Simulation summary

PBE+U predicts that a neutral vacancy on the Se sublattice in a sheet of MnP₂GeSe₆ (cell size N_atoms = 30) has a total spin magnetic moment of the cell of 15 μ_B and a maximum spin magnetic moment on a single atom of 4.486 μ_B. PBEsol predicts that the (001) surface of LaNbO4 (I41/a) (8.6 Å film) has an avg. NN distance rNN of 1.950 angstrom, a z_max − z_min of the slab's atomic positions of 7.466 angstrom and a min. internuclear distance of 1.823 angstrom. r²SCAN predicts that substitutional Ga on the Ge site (site 5 of 5) in monoclinic SiGe₅N₈ (Pm, no. 6) (1 in every 10 substituted) (remark: doubtful) has a total spin magnetic moment of the cell of 0.092 μ_B and a maximum spin magnetic moment on a single atom of 0.013 μ_B. PBEsol gives rhombohedral ScBiGa₂O₆ (R3, no. 146) a static k value of 26. MACE-MPA-0 (machine-learned potential) predicts that a (001)-oriented C54 titanium digermanide surface (t_film = 6.6 Å) has a surface formation energy of 1.4 J/m^2. PBEsol gives a (110)-oriented tetragonal Cs₃BrI₂ surface (P4/mmm, no. 123) (t_film = 12.5 Å) an avg. NN distance rNN of 3.730 angstrom, a z_max − z_min of the slab's atomic positions of 9.577 angstrom and a min. internuclear distance of 3.585 angstrom. PBE+U gives a (010)-oriented orthorhombic hafnium titanate surface (P2₁2₁2, no. 18) (t_film = 10.1 Å) a VBM depth below vacuum of 6.6 eV. PBE predicts that an atomically thin sheet of MnPtSeS₃ (remark: doubtful) has an electron affinity χ of 5.5 eV. PBEsol predicts that rhombohedral MgCd₂Zn₃O₆ (R3, no. 146) has a hole effective mass (harmonic mean over directions) of 0.407 m_0, a Hill shear modulus of 30.37 GPa, a Young's modulus (Voigt–Reuss–Hill average) of 83.97 GPa, an ω_max(Γ) of the simulation cell of 561.0 cm⁻¹, a formation energy referenced to the P3m1 phases of MgZnO₂ and CdZnO₂ of -3.092 meV per atom and a Poisson's ratio (Voigt–Reuss–Hill average) of 0.383. PBEsol gives tetragonal Ca₄Bi₂O (I4/mmm, no. 139) a lattice parameter along the a axis of 4.695 angstrom and a cell length c of 16.35 angstrom. In the lab, Ca4Bi2O (I4/mmm) shows a = 4.719 Å. LDA predicts that substitutional Ge on the P site (site 2 of 2) in hexagonal Lu₄P₂S₃ (P6̄m2, no. 187) (1 in every 6 substituted) (remark: doubtful: it includes the strain energy of another functional's geometry) has a substitutional energy of 1.2 eV. HSE06@PBE predicts that PbFCl-type yttrium oxychloride has a computed largest energy gap near the Fermi level of 6.652 eV and a computed gap between the highest occupied and lowest unoccupied levels of 6.652 eV. PBE gives a (111)-oriented cubic cesium hexaiodostannate surface (Fm3̄m, no. 225) (t_film = 13.3 Å) a VBM depth below vacuum of 5.4 eV. In experiments on Cs2SnI6 (Fm-3m), the ionisation energy is 5.92 eV (approximate value, X-ray photoelectron spectroscopy). PBE gives monoclinic Zr₆Co₄GeSi₅ (Cm, no. 8) a DOS near EF (about ±0.4 eV) of 0.753 states/eV per atom. revPBE predicts that rhombohedral CoNiSi₄ (R3̄m, no. 166) has a DOS near EF (about ±0.2 eV) of 0.171 states/eV per atom. r²SCAN predicts that a (112̄0)-oriented rhombohedral CdZnSeTe surface (R3m, no. 160) (t_film = 6.4 Å) has a computed minimum vertical band gap of 1.952 eV. r2SCAN+rVV10 predicts that a neutral Br-on-Pb antisite (site 2 of 3) in trigonal lead(II) bromide (P3m1, no. 156) (cell size N_atoms = 36) has a mean outward relaxation of the nearest neighbours around the defect of 0.090 angstrom and a largest displacement magnitude among host-lattice atoms of 0.630 angstrom. LDA gives substitutional Bi on the Ge site (next to 1 Ge and 3 Si) in monoclinic SiGe (Cm, no. 8) (1 in every 18 substituted) a computed largest energy gap near the Fermi level of 0.381 eV and a computed gap between the highest occupied and lowest unoccupied levels of 0.000 eV. As measured, Si0.5Ge0.5 (alloy, amorphous) has an optical gap of 1.43 eV (film, hydrogenated a-Si,Ge:H, about 50 at.% Ge, magnetron sputtered, Tauc plot). r²SCAN gives a neutral Ti-on-Mg antisite (site 2 of 2) in Mg2TiGeO6 (R3) (40-atom cell) a mean outward relaxation of the nearest neighbours around the defect of -0.032 angstrom and a largest displacement magnitude among host-lattice atoms of 0.075 angstrom. r2SCAN+D4 gives a (100)-oriented orthorhombic KAuS surface (Cmcm, no. 63) (t_film = 6.3 Å) a surface formation energy of 0.3 J/m^2. PBEsol gives neutral interstitial P in orthorhombic TaNbP₂ (Imm2, no. 44) (32-atom supercell, elemental reference states) an energy of formation of 3.2 eV. PBE predicts that a (101̄1)-oriented trigonal CaAl₂Ge₂ surface (P3̄m1, no. 164) (t_film = 9.7 Å) has an avg. NN distance rNN of 2.620 angstrom, a z_max − z_min of the slab's atomic positions of 9.452 angstrom and a min. internuclear distance of 2.462 angstrom. PBE predicts that rhombohedral K₄ZnP₂ (R3̄m, no. 166) (remark: doubtful) has a static k value of 9. r²SCAN gives a (010)-oriented orthorhombic PtPdSi₂ surface (Pmn2₁, no. 31) (t_film = 16.7 Å) a computed band-gap energy of 0.0 eV. PBE gives L12 Fe₃Pt (Pm3̄m, no. 221) an average volume per atom of 13 A^3/atom. Experimentally, it has a volume of 12.97 Å³/atom (diffraction). PBEsol gives the (100) surface of GaAl4As5 (Imm2) (8.1 Å film) a VBM depth below vacuum of 5.3 eV. r²SCAN gives tetragonal PtCuS₂ (P4/mmm, no. 123) a lattice parameter along the a axis of 3.513 angstrom, a cell length c of 4.933 angstrom, a D_calc of 8.802 g/cc, an avg. NN distance rNN of 2.467 angstrom and a S–neighbour distance averaged over the 6 closest atoms of 2.478 angstrom. PBEsol predicts that a neutral Ga-on-Cr antisite in rhombohedral CrGaO₃ (R32, no. 155) (cell size N_atoms = 40) has a mean outward relaxation of the nearest neighbours around the defect of 0.007 angstrom and a largest displacement magnitude among host-lattice atoms of 0.021 angstrom. PBE gives B2 CuPd a Drude plasma energy ħω_p averaged over directions of 5.705 eV, a direction-averaged ρλ of 9.583 10⁻¹⁶ Ω m², a basal-plane Drude plasma energy ħω_p of 5.685 eV, a Drude ħω_p (c-axis component) of 5.689 eV, an ab-plane ρ × λ of 9.656 10⁻¹⁶ Ω m² and a (ρλ)_c of 9.632 10⁻¹⁶ Ω m². MACE-MPA-0 (machine-learned potential) predicts that monoclinic BiSbTe₃ (P2/m, no. 10) (remark: doubtful: it includes the strain energy of another functional's geometry) has an enthalpy of formation of -0.2 eV/atom. PBEsol predicts that Cu substituting for Pt in MnPt2Ni9 (P2/m) (1 in 4) has a lattice parameter along the a axis of 5.028 angstrom, a cell length b of 3.549 angstrom, a cell length c of 7.954 angstrom, a mean dopant-site bond length (CN = 12) of 2.499 angstrom and a change in cell volume per atom of -1.482 %. PBE predicts that a (100)-oriented monoclinic zirconium titanate surface (C2/m, no. 12) (t_film = 18.2 Å) (remark: doubtful: it includes the strain energy of another functional's geometry) has a surface formation energy of 0.8 J/m^2.